Compound; Space group; System; Functional; Result; measured
tetragonal Pb4Ga4GeS12; P-421c, #114; r2SCAN-optimized structure; HLE17; calculated band gap 2.87 eV; band gap = 2.35 eV (tetragonal, approximate)
monoclinic KInSe2; C2/c, #15; -; r2SCAN; calculated least direct gap 2.07 eV; KInSe2 (C2/c): optical gap = 2.71 eV (at an unstated temperature, from a Tauc plot of absorption, on a film)
scheelite-type barium tungsten oxide; -; r2SCAN-optimized structure; G0W0 and the Bethe-Salpeter equation, for the lowest exciton, which may be dark or indirect; calculated optical gap 5.23 eV; -
cubic rubidium calcium trifluoride; -; -; HSE06+D3; calculated least direct gap 8.90 eV; band gap = 10.8 eV (perovskite, impurity luminescence excitation spectrum)
rock-salt barium monoselenide; Fm-3m, #225; -; PBEsol; formation energy -2.07 eV/atom; formation enthalpy = -89 kcal/mol (298.15 K)
monoclinic Sr2CaWO6; P21/c, #14; -; vdW-DF3-opt2; volume 13.8 Å³/atom; volume = 13.84 Å³/atom (293 K, diffraction)
rhombohedral thallium bismuth disulfide; R-3m, #166; using the r2SCAN-rVV10 relaxed structure; G0W0 from r2SCAN; calculated least direct gap 0.93 eV; band gap = 0.4 eV
monoclinic antimony telluride iodide; C2/m, #12; -; optB86b-vdW; formation energy -0.23 eV/atom; formation enthalpy = -55.9 kJ/mol (at 298 K, by electromotive force measurements)